Calculated properties

tetragonal AgCu2PS4 (space group I-42m)
functional: optPBE-vdW
calculated electronic band gap: 1.1 eV

alpha-silver gallate
functional: DFT-r2SCAN
calculated electronic band gap: 1.1 eV
experimental value: band gap 2.5 eV (3-layer polytype, powder, diffuse reflectance)

TaRhPb (space group F-43m), on the lattice of TaRhSn
functional: PBEsol+DMFT
calculated electronic band gap: 1.1 eV

monoclinic CaLaPt4 (space group C2/m)
functional: BLYP
calculated electronic band gap: 0.0 eV

tetragonal TiRh2Ge2 (space group I4/mmm)
functional: DFT-PBEsol
calculated electronic band gap: 0.0 eV

tetragonal Lu2VAsO8 (space group I-4m2)
functional: DFT-HSE06
calculated electronic band gap: 5.1 eV

cubic vanadium-gallium (space group Pm-3n), on the lattice of Nb3Ga
functional: HISS
calculated electronic band gap: 0.0 eV
experimental value: unstrained V3Ga (phase not stated): band gap 0 eV (a metal, no gap)

TiTa2W3 (space group P4/mmm)
functional: r²SCAN+SOC
calculated electronic band gap: 0.0 eV